Computed values

triclinic MnFeOF₃ (P1̄)
functional: r²SCAN+U
largest atomic moment: 4.20 μB
magnetisation: 0.00 T
lead of parallel spins over the best other order: -91 meV per magnetic atom

monoclinic FeS₂O₆F₂ (C2)
functional: r²SCAN+U
largest atomic moment: 3.50 μB
magnetisation: 0.00 T
lead of parallel spins over the best other order: -2 meV per magnetic atom

triclinic V₄O₃(PO₄)₂ (P1̄)
functional: r²SCAN+rVV10
largest atomic moment: 1.55 μB
magnetisation: 0.00 T
lead of parallel spins over the best other order: -1 meV per magnetic atom

monoclinic FeONBr₃ (Cc)
functional: r2SCAN
largest atomic moment: 2.17 μB
magnetisation: 0.00 T
lead of parallel spins over the best other order: -6.2 meV per magnetic atom

tetragonal Ba₂Mn₃Sb₂O₂ (I4/mmm)
functional: r2SCAN
largest atomic moment: 4.10 μB
magnetisation: 0.00 T
size of the spin polarisation at Fermi level: 0.0 %
lead of parallel spins over the best other order: -239 meV per magnetic atom
experimental value: ordered moment = 3.62 μB (for Mn, the larger of the two Mn sites' moments, at 6 K, by neutron diffraction, on a single crystal)

tetragonal Mn₅IrSn₂ (P4/mmm)
functional: r2SCAN
largest atomic moment: 3.98 μB
magnetisation: 0.00 T
size of the spin polarisation at Fermi level: 0.0 %
lead of parallel spins over the best other order: -153 meV per magnetic atom

Li4Ni3F12 (R-3)
functional: r2SCAN
remark: the magnetic order is undecided
largest atomic moment: 1.73 μB
magnetisation: 0.25 T
lead of parallel spins over the best other order: 1 meV per magnetic atom

CuMnO3 (Cmmm)
functional: r2SCAN
largest atomic moment: 2.46 μB
magnetisation: 0.49 T
size of the spin polarisation at Fermi level: 41 %
lead of parallel spins over the best other order: 31 meV per magnetic atom

monoclinic Gd₃ScS₆ (P2₁/m)
functional: PBE
largest atomic moment: 6.91 μB
magnetisation: 0.00 T
lead of parallel spins over the best other order: -3 meV per magnetic atom

monoclinic Li₂MnClF₄ (C2/m)
functional: r2SCAN
largest atomic moment: 3.16 μB
magnetisation: 0.00 T

Li5Mn3O8 (C2/m)
functional: r²SCAN+U
remark: the magnetic order is undecided
largest atomic moment: 3.32 μB
magnetisation: 0.86 T
lead of parallel spins over the best other order: 0.0 meV per magnetic atom

CrB3S6 (R-3)
functional: r2SCAN
largest atomic moment: 2.73 μB
magnetisation: 0.00 T
lead of parallel spins over the best other order: -11 meV per magnetic atom

CuNiO(SO4) (C2/c)
functional: r2SCAN
largest atomic moment: 1.65 μB
magnetisation: 0.00 T
lead of parallel spins over the best other order: -11 meV per magnetic atom

trigonal ZnCo₇O₈ (P3m1)
functional: r²SCAN+U
largest atomic moment: 2.48 μB
magnetisation: 0.18 T
lead of parallel spins over the best other order: -40 meV per magnetic atom

CaFeVO5 (Pbam)
functional: r2SCAN
largest atomic moment: 3.73 μB
magnetisation: 0.00 T
lead of parallel spins over the best other order: -18 meV per magnetic atom

rhombohedral Pb₂NiTeO₆ (R3̄)
functional: r²SCAN+U
largest atomic moment: 1.72 μB
magnetisation: 0.00 T
lead of parallel spins over the best other order: -18 meV per magnetic atom

orthorhombic TaVO₄ (Pnc2)
functional: r²SCAN+rVV10
remark: the magnetic order is undecided
largest atomic moment: 1.54 μB
magnetisation: 0.36 T
lead of parallel spins over the best other order: 0.0 meV per magnetic atom

tetragonal PaBeGe (I4₁md)
functional: r2SCAN
largest atomic moment: 0.47 μB
magnetisation: 0.14 T
size of the spin polarisation at Fermi level: 40 %
lead of parallel spins over the best other order: 9 meV per magnetic atom

monoclinic CdNiF₅ (C2/c)
functional: r²SCAN+U
largest atomic moment: 0.93 μB
magnetisation: 0.00 T
lead of parallel spins over the best other order: -34 meV per magnetic atom

hexagonal ThNiSb (P6̄2m)
functional: r2SCAN
remark: the magnetic order is undecided
largest atomic moment: 0.12 μB
magnetisation: 0.05 T
size of the spin polarisation at Fermi level: 1 %
lead of parallel spins over the best other order: 2.4 meV per magnetic atom

tetragonal copper(II) hexafluorozirconate (CuZrF₆) (I4/mmm)
functional: PBE
largest atomic moment: 0.77 μB
magnetisation: 0.00 T
lead of parallel spins over the best other order: -1 meV per magnetic atom

tetragonal Cs₂AgMnF₆ (I4/mmm)
functional: r²SCAN+U
largest atomic moment: 3.34 μB
magnetisation: 0.27 T
lead of parallel spins over the best other order: 5 meV per magnetic atom

orthorhombic vanadium(III) oxide chloride (VOCl) (Pmmn)
functional: r²SCAN+U
largest atomic moment: 1.52 μB
magnetisation: 0.00 T
lead of parallel spins over the best other order: -11 meV per magnetic atom
experimental value: ordered moment = 1.48 μB (orthorhombic, for V, 4 K)

triclinic vanadium triiodide (VI₃) (P1̄)
functional: r²SCAN+U+rVV10
largest atomic moment: 2.03 μB
magnetisation: 0.17 T
lead of parallel spins over the best other order: 1 meV per magnetic atom
experimental value: VI3 (R-3): saturation moment per atom = 0.3 μB (magnetization)